1. OSn (R3̄): optB86b-vdW mean atomic volume 21.7 Å³/atom [experiment: OSn (P4/nmm): volume = 18.13 Å³/atom (296 K, diffraction)]